We ran DFT (r2SCAN) on ordered Cd0.6Zn0.4Se0.6Te0.4 [#160] and found that its lattice constant a is 4.008 Å, its lattice constant c is 50.16 Å, its density is 6.854 g/cm³, its mean distance to the nearest neighbour is 2.819 Å, its shortest distance from Cd to its first shell of neighbours is 2.828 Å and its longest distance from Cd to its first shell of neighbours is 3.002 Å.
When SnZrS4 [#115] (-3% uniaxial strain along [001]) is calculated with hybrid DFT (HSE06), the lattice constant a is 7.426 Å, the lattice constant c is 10.18 Å, the density is 4.000 g/cm³, the mean distance to the nearest neighbour is 2.549 Å, the shortest distance from S to its first shell of neighbours is 2.532 Å and the longest distance from S to its first shell of neighbours is 2.592 Å.
When InCuS2 (chalcopyrite, I-42d) is measured, the density is 4.75 g/cm³. When InCuS2 [#43] (I-42d order) is calculated with DFT (r2SCAN), the lattice constant a is 7.806 Å, the lattice constant b is 7.808 Å, the lattice constant c is 11.13 Å, the density is 4.749 g/cm³ and the mean distance to the nearest neighbour is 2.355 Å.
In experiments on unstrained Pd3Ti (Pm-3m), a = 3.82 Å (diffraction). When L12 Pd3Ti (-1% biaxial strain in the (111) plane) is calculated with DFT (r2SCAN), the lattice constant a is 3.881 Å, the density is 10.43 g/cm³, the mean distance to the nearest neighbour is 2.729 Å, the shortest distance from Ti to its first shell of neighbours is 2.729 Å, the longest distance from Ti to its first shell of neighbours is 2.760 Å and the strain normal to the (111) plane is 0.679 %.